Computed values

## Zn₂AlO₂(AsO₄) (Pmn2₁)
r2SCAN+rVV10 results
calculated least direct gap: 1.98 eV

## sodium nickel aluminum oxide (Na₂NiAlO₄) (Imma)
r2SCAN meta-GGA results
volume: 9.4 Å³ per atom

## titanium gallium boride (Ti₄GaB₆) (Pmmm)
r2SCAN meta-GGA results
remark: the magnetic order is undecided
net magnetic moment: 0.02 μB per atom

## yttrium nickel titanium sulfide (YNiTiS₅) (Pbam)
r2SCAN+rVV10 results
largest atomic moment: 0.79 μB
magnetisation: 0.08 T
size of the spin polarisation at Fermi level: 100 %
lead of parallel spins over the best other order: 13 meV per magnetic atom

## Zn3VO5 (P21)
r2SCAN+U results
density: 4.59 g/cm³
energy above competing phases: 69 meV/atom

## Zr-Co-Pd-In compound ZrCoPdIn (F4̄3m)
r2SCAN meta-GGA results
bulk modulus: 144 GPa

## scandium cobalt boride (ScCo₃B₂) (P6/mmm)
r2SCAN meta-GGA results
volume: 10.1 Å³ per atom
measured: volume 10.27 Å³/atom (diffraction)

## palladium(IV) oxide (Pbcn)
r2SCAN meta-GGA results
volume: 10.4 Å³ per atom

## lanthanum rhodium antimonide (La₃Rh₃Sb₄) (I4̄3d)
r2SCAN meta-GGA results
volume: 24.7 Å³ per atom

## Hg4ThSe7 (C2)
r2SCAN+rVV10 results
formation energy: -0.56 eV per atom

## Ba4PtIr2O12 (C2/m)
r2SCAN meta-GGA results
formation energy: -1.81 eV per atom

## zirconium silver arsenide (ZrAg₄As₃) (Cmcm)
r2SCAN+rVV10 results
formation energy: -0.25 eV per atom

## calcium cobalt nitride (CaCo₄N₄) (I4/m), (110) slab
r2SCAN meta-GGA results
surface energy: 0.80 J/m²

## silver copper palladium oxide (AgCuPdO₂) (P2)
r2SCAN meta-GGA results
density: 8.09 g/cm³
energy above competing phases: 27 meV/atom
cohesive energy: 3.85 eV/atom
states at Fermi level: 0.09 per eV per atom

## Rh(NO₂)₃ (R3̄)
the RPA on formation and cohesion (on r2SCAN's orbitals) results
formation energy by the RPA: -0.22 eV per atom
cohesive energy by the RPA: 3.69 eV per atom

## La-Cd-In compound La₂CdIn (Fm3̄m)
r2SCAN meta-GGA results
formation energy: -0.53 eV per atom

## SnSe5 (C2/m)
HSE06 hybrid DFT results
calculated band gap: 0.78 eV

## TiNb2Al (P42/mmc)
r2SCAN meta-GGA results
formation energy: -0.23 eV per atom

## calcium magnesium selenide (CaMgSe₂) (R3̄m)
diffusion Monte Carlo on cohesion (with LDA's fixed nodes, against r2SCAN+rVV10) results
correction by diffusion Monte Carlo to the cohesive energy: -0.19 eV per atom

## bismuth hafnium tantalum oxide (BiHfTaO₆) (Pna2₁)
HSE06 hybrid DFT results
calculated least direct gap: 5.03 eV
density: 9.22 g/cm³
energy above competing phases: 32 meV/atom

## Ag-Hg-In compound Ag₂HgIn (Pmmn)
r2SCAN+rVV10 results
volume: 19.3 Å³ per atom

## zirconium aluminum germanide (Zr₆AlGe) (Cm)
r2SCAN meta-GGA results
remark: the magnetic order is undecided
net magnetic moment: 0.01 μB per atom

## MnFe (P4/mmm)
DFT-LDA results
gain of a non-collinear order over the lowest collinear one: 46.9 meV per magnetic atom
gain of a non-collinear order with the crystal held: 44.5 meV per magnetic atom
gain of a non-coplanar order over the lowest flat or collinear one: 0.0 meV per magnetic atom
gain of the lowest order found, collinear or not, over the try's own: 73.6 meV per magnetic atom
angle between the nearest spins that lie on no one line: 155 °
net moment per magnetic atom with spins free to turn: 0.67 μB

## BeAlVSiO₄(PO₄) (P3)
r2SCAN+U results
net magnetic moment: 0.00 μB per atom